Computed values

formula & space group & theory & formation energy from the elements [eV per atom] & experimental value \\
\hline
Ga2SnGeS6 & Fdd2 & HSE06, corrected for spin-orbit coupling & -0.56 & - \\
monoclinic Pb$_{7}$Bi$_{4}$Se$_{13}$ & C2/m & OFR2 & -0.52 & - \\
rutile GeO$_{2}$ & P4$_{2}$/mnm & HSE06+D3 & -1.80 & formation enthalpy = -580.1 kJ/mol (298.15 K) \\
hexagonal Zr$_{5}$Pb$_{3}$ & P6$_{3}$/mcm & DFT-r2SCAN & -0.38 & formation enthalpy = -404.8 kJ/mol, or -0.5244 eV/atom (high-temperature direct synthesis calorimetry) \\
EuVO4 & I41/amd & B3LYP & -3.04 & - \\
InTe & Fm-3m & r2SCANh & -0.40 & InTe (I4/mcm): formation enthalpy = -71.2 kJ/mol (298.15 K, direct synthesis in a calorimetric bomb) \\
cubic Mg$_{3}$Al$_{2}$Si$_{3}$O$_{12}$ & Ia-3d & rev-vdW-DF2 & -3.01 & formation enthalpy = -6285 kJ/mol, or -3.257 eV/atom (pyrope, 298.15 K) \\
GdFeO3 & Pnma & BLYP & -2.49 & formation enthalpy = -1360 kJ/mol (298.15 K, solid-state electrochemical cells and DSC) \\